First-principles data

DFT-PBEsol gives VCrCo6 (No. 187) a K0 of 288 GPa. rVV10 gives C10H4I2N4S4 (No. 14) a lowest optical phonon frequency at Γ (imaginary shown as negative) of 29.06 cm^-1. PET-MAD-S 1.6 (machine-learned potential) predicts that Hf3P4 (No. 12) has a formation enthalpy of -1.18 eV per atom. mTASK gives PdGaF6 (No. 12) (remark: doubtful: the average over energy may be far from the value at the Fermi level itself, and can even change the other way) an electronic density of states near the Fermi level (within about 0.2 eV) of 0.673 states/eV per atom. TASK predicts that Sr4PbO5 (No. 139) has a CBM effective mass of 0.26 m0. hybrid DFT (HSE06) gives ZrTiSe2Te2 (No. 164) (remark: doubtful: it includes the strain energy of another functional's geometry) a formation enthalpy of -1.17 eV per atom. In the lab, NiGe (Pnma) shows a = 5.4, b = 3.45, c = 5.85 Å (powder, X-ray diffraction, on the paper's own axes). DFT (r2SCAN) gives orthorhombic nickel germanide (No. 62) an a-axis lattice constant of 5.326 Å, a b-axis length of 3.434 Å, a c-axis length of 5.807 Å, a crystal density of 8.213 g/cm³, an average nearest-neighbour interatomic distance of 2.324 Å and a minimum distance from Ni to its nearest neighbors of 2.324 Å. r²SCAN+D3(BJ)-ATM predicts that calcium pyroantimonate (No. 4) has a hole conductivity effective mass (directional harmonic mean) of 2.741 m0.